DFT results

Q: What does r²SCAN give for Cs3NbSn3Sb2 (Cmcm)?
A: The formation energy is -0.24 eV/atom.

Task: estimate the r²SCAN result for FeNi5 (P6_322).
Answer: largest atomic moment 3.11 μB, magnetisation 1.18 T, size of the spin polarisation at Fermi level 63 % and lead of parallel spins over the best other order 50.2 meV per magnetic atom

Q: What does r²SCAN give for U2BN (R-3m)?
A: The formation energy is -0.76 eV/atom.

When Ta4AlC3 (P63/mmc) is measured, the shear modulus is 132 GPa (β, 413 MAX phase) and the Young's modulus is 324 GPa (β, 413 MAX phase).
Q: What does r²SCAN give for Ta4AlC3 MAX phase?
A: The shear modulus is 158 GPa and the Young's modulus is 391 GPa.

Measurements on UO2F2 (R-3m) find a formation enthalpy of -1650 kJ/mol, or -3.42 eV/atom (trigonal, 298 K).
Q: What does r²SCAN+D4 give for UO2F2 (R-3m)?
A: The formation energy is -3.48 eV/atom.

Q: What does r²SCAN give for TcMnSb (Cm)?
A: The density is 8.26 g/cm³, the cohesive energy is 3.97 eV/atom and the states at Fermi level is 0.646 per eV per atom.

Task: estimate the r²SCAN result for AcAuSn (P6_3mc).
Answer: density 10.35 g/cm³, energy above competing phases -125 meV/atom, cohesive energy 4.34 eV/atom and states at Fermi level 0.22 per eV per atom

Q: What does r²SCAN+rVV10 give for Cs5Fe2O6 (C2/m)?
A: The net magnetic moment is 0.00 μB/atom.

Q: What does r²SCAN give for SrAg2O4 (I4_1/a)?
A: The formation energy is -1.09 eV/atom.

Task: estimate the r²SCAN result for U2ReC2 (I4/mmm).
Answer: formation energy -0.18 eV/atom

Q: What does r²SCAN give for Dy4Ir7Sn6 (R-3m)?
A: The density is 12.85 g/cm³, the energy above competing phases is 108 meV/atom and the states at Fermi level is 0.28 per eV per atom.

Task: estimate the r²SCAN+rVV10 result for Ho5O5Br3Cl2 (R-3m).
Answer: bulk modulus 44 GPa

Task: estimate the r²SCAN+U result for Li2NiMnTi2O8 (C2/m).
Answer: largest atomic moment 2.63 μB, magnetisation 0.00 T and lead of parallel spins over the best other order -22 meV per magnetic atom

Experimentally, KLiTe (P4/nmm) has a volume of 30.12 Å³/atom (diffraction).
Task: estimate the GGA-PBE result for KLiTe (P4/nmm).
Answer: volume 30.5 Å³/atom

Q: What does r²SCAN give for the (21-31) surface of Be2TiO4 (R-3)?
A: The ionization energy is 7.76 eV.

Task: estimate the r²SCAN result for Gd2CuP2 (P6_3/mmc).
Answer: largest atomic moment 7.05 μB, magnetisation 0.00 T, size of the spin polarisation at Fermi level 0.0 % and lead of parallel spins over the best other order -6 meV per magnetic atom

Task: estimate the r²SCAN result for MnCuGe (P4/nmm).
Answer: largest atomic moment 3.73 μB, magnetisation 0.00 T, size of the spin polarisation at Fermi level 0.0 % and lead of parallel spins over the best other order -40 meV per magnetic atom

Task: estimate the r²SCAN result for MoMnP2 (P6_3/mmc).
Answer: volume 13.9 Å³/atom

Q: What does r²SCAN give for Li5EuPb2 (P4/mmm)?
A: The shear modulus is 24 GPa and the Young's modulus is 57 GPa.

Q: What does r²SCAN+U give for CoMnO2 (I-42d)?
A: The net magnetic moment is 0.50 μB/atom.

Q: What does r²SCAN give for PtCdPb (Pnma)?
A: The bulk modulus is 74 GPa.

Experimentally, CoO (Fm-3m) has a volume of 9.71 Å³/atom (diffraction).
Task: estimate the r²SCAN+U result for CoO (C222_1).
Answer: volume 9.7 Å³/atom

In experiments on CsCoO2 (Cmce), the ordered moment is 2.628 μB (for Co, 300 K, neutron powder diffraction).
Task: estimate the r²SCAN+rVV10 result for CsCoO2 (Cmcm).
Answer: largest atomic moment 1.56 μB, magnetisation 0.00 T and lead of parallel spins over the best other order -117 meV per magnetic atom

Q: What does r²SCAN give for GdGaAl3 (I4mm)?
A: The net magnetic moment is 0.00 μB/atom.

When BaO2H2(O2) (phase not stated) is measured, the density is 4.04 g/cm³ (monoclinic).
Task: estimate the r²SCAN result for BaO2H2(O2) (P-1).
Answer: density 4.14 g/cm³, energy above competing phases 180 meV/atom and cohesive energy 3.79 eV/atom

Q: What does r²SCAN give for Ba2NbRhSe6 (P-3m1)?
A: The density is 5.94 g/cm³, the energy above competing phases is 39 meV/atom and the cohesive energy is 4.51 eV/atom.

Task: estimate the r²SCAN result for MgNbCo2 (Fm-3m).
Answer: computed band gap 0.00 eV

Q: What does optB86b-vdW give for TlSnF7 (R3)?
A: The formation energy is -2.14 eV/atom.

Q: What does r²SCAN+U give for tetragonal SrCrO3 (P4/mmm)?
A: The volume is 11.1 Å³/atom.

Task: estimate the r²SCAN+rVV10 result for RbLu2F7 (Imma).
Answer: formation energy -4.01 eV/atom

Task: estimate the r²SCAN+U result for Mn3RhO6 (P1).
Answer: formation energy -1.72 eV/atom

Q: What does r²SCAN+U give for KFe4Nb3O12 (P1)?
A: The density is 4.72 g/cm³.